formula, space group, theory, remark, atomic volume [Å³ per atom], expt.
Ag4AlInGa2S8, C2/m, r²SCAN, -, 21, -
monoclinic La₂PtPdAsP, Cm, r²SCAN, -, 22, -
monoclinic Ca₂MnBiO₆, C2/m, r2SCAN+rVV10, not the ground state, 12, -
tetragonal U₂N₂Te, I4/mmm, LDA, -, 18, volume = 19.73 Å³/atom (diffraction)
monoclinic Fe₂Pt₂PdMn₃, C2/m, PET-OMat-S (machine-learned potential), -, 14, -
rhombohedral Sb₂ScAlO₆, R3m, GGA-PBEsol, -, 13, -
Y3AsSb2, Fmmm, HSE, -, 28, -
hexagonal HfMn₆Sn₆, P6/mmm, GGA-PBEsol, -, 17, -
BaPt2AsSb, P21/m, r²SCAN, -, 23, -
trigonal Mg₂Ga₂S₂Se₃, P3̄m1, PET-OMat-S+D3(BJ) (machine-learned potential), -, 22, -
monoclinic ordered Sr₀.₂Ca₀.₈O, C2/m, rigid-ion Morse (force field), -, 14, -
trigonal Ba₃As₂S₈, P3̄m1, r²SCAN, -, 27, -